Computed values

| crystal | symmetry | case | theory | result | experiment |
|---|---|---|---|---|---|
| AlB2-type manganese diboride | P6/mmm, hexagonal | sheared by +3.38% between the [0001] and [112̄0] axes | LDA | density of states within about 0.4 eV of the Fermi energy 0.329 states/eV per atom; largest atomic spin magnetic moment 2.177 Bohr magnetons | unstrained MnB2 (P6/mmm): ordered moment 2.6 μB (powder, for Mn, neutron diffraction) |
| Fe₂Al₃ | P3̄m1, trigonal | - | HISS | density of states within about 0.4 eV of the Fermi energy 0.202 states/eV per atom; largest atomic spin magnetic moment 2.808 Bohr magnetons | - |
| 1T-titanium(IV) selenide | - | - | LDA | density of states within about 0.4 eV of the Fermi energy 0.386 states/eV per atom | - |
| IrRh₃In₄ | Im3̄m, cubic | - | r2SCAN+SOC | density of states within about 0.4 eV of the Fermi energy 0.441 states/eV per atom; formation energy referenced to the Pm3̄m phases of RhIn and IrIn -7.350 meV atom⁻¹ | - |
| Ir₆Cu₃MgZn₂ | Cmm2, orthorhombic | - | LDA | density of states within about 0.4 eV of the Fermi energy 0.733 states/eV per atom | - |
| Mg₃NiPd₂ | P4/mmm, tetragonal | - | r2SCAN+rVV10 | density of states within about 0.4 eV of the Fermi energy 0.356 states/eV per atom | - |
| Ca₆Ni₃Pd₂Rh | Immm, orthorhombic | - | r²SCAN | density of states within about 0.4 eV of the Fermi energy 0.490 states/eV per atom; max. Γ phonon freq. (computed cell) 233.6 cm⁻¹; formation energy referenced to the Fm3̄m phases of Ca₂NiPd and Ca₂NiRh 2.848 meV atom⁻¹ | - |
| RuAsO₄ | I4₁md, tetragonal | - | MS-B86bl | density of states within about 0.4 eV of the Fermi energy 0.376 states/eV per atom | - |
| Rh4As4Te3S | Cm | - | r2SCAN+D3(BJ)-ATM | density of states within about 0.4 eV of the Fermi energy 0.117 states/eV per atom | - |
| V₂MnOs₂ | I4mm, tetragonal | - | LDA | density of states within about 0.4 eV of the Fermi energy 1.047 states/eV per atom | - |
| Y₂ZrZn₃ | C2/m, monoclinic | - | r²SCAN | density of states within about 0.4 eV of the Fermi energy 0.834 states/eV per atom | - |
| NiAuSn₄ | P4/mmm, tetragonal | - | HISS | density of states within about 0.4 eV of the Fermi energy 0.337 states/eV per atom | - |
| Hf₂MoPt | P4/mmm, tetragonal | - | mBEEF | density of states within about 0.4 eV of the Fermi energy 0.599 states/eV per atom | - |
| CuWSe₄ | P2/c, monoclinic | - | LDA | density of states within about 0.4 eV of the Fermi energy 0.579 states/eV per atom | - |
| ZrAg₅ | P4/mmm, tetragonal | - | GGA-PBEsol | density of states within about 0.4 eV of the Fermi energy 0.494 states/eV per atom | - |
| In₂Sc₃P₂N₃ | C2/m, monoclinic | - | HSE12s | density of states within about 0.4 eV of the Fermi energy 0.137 states/eV per atom | - |